{"compound": "A15 GaMo3", "space_group": "Pm-3n", "measured": "formation enthalpy = -66.4 kJ/mol (powder, high-temperature direct synthesis calorimetry)", "method": "MS2", "formation enthalpy [eV atom⁻¹]": -0.2}